C4H8Cd3N6O10S2 (P21/c): calculated and measured properties

Volume: lab: 11.54 Å³/atom (296 K, diffraction) | calculated: r2SCAN+rVV10 11.37 Å³/atom